Computed values

PET-OMat-S (machine-learned potential) predicts that Nb2O9Pb3Zr (space group Cmmm, no. 65) (+1.6% biaxial strain in the (001) plane) has a mean atomic volume of 14 Å³/atom.

SevenNet-0+D3(BJ) (machine-learned potential) predicts that ZrRuN2 (space group R-3m) has a mean atomic volume of 11 Å³/atom.

SevenNet-l3i5+D3(BJ) (machine-learned potential) gives SbSeS (space group C2/m) (at 1.5 GPa) a mean atomic volume of 23 Å³/atom.

GFN1-xTB (tight binding) predicts that zinc-blende GaN (space group F-43m, no. 216) (+0.8% biaxial strain in the (001) plane) has a mean atomic volume of 13 Å³/atom. As measured, unstrained GaN (P63mc) has a volume of 11.52 Å³/atom (diffraction).

PET-OMat-S (machine-learned potential) gives CsCl-type BeTi a mean atomic volume of 13 Å³/atom.

DFT (r2SCAN) gives Rh (space group Fm-3m) a mean atomic volume of 14 Å³/atom. When it is measured, the volume is 13.75 Å³/atom (diffraction).

PBE+U gives Rb2Ni2O3F2 (space group C2/m) a mean atomic volume of 18 Å³/atom.

rev-vdW-DF2 gives BGaN2 (space group Pmm2, no. 25) a mean atomic volume of 11 Å³/atom.